Computed values

Within PET-OMAD-S (machine-learned potential), Sr3Au2Mg2P4 (space group P-3m1) is found to have an average volume per atom of 22.6 Å3/atom.

Within mBJ, orthorhombic ordered Mg0.75Zn0.25Se (space group Cmmm) is found to have an electron effective mass m* of 0.28 m0.

rhombohedral vanadium trichloride (space group R-3c) was studied in HSE06, where its average volume per atom equals 21.7 Å3/atom. Measurements on VCl3 (R-3) find a volume of 22.62 Å³/atom (diffraction).

Within PBEsol, PbGaAlS4 (space group P4/nbm) (remark: without LO-TO splitting) is found to have a top zone-centre optical mode of 470 1/cm.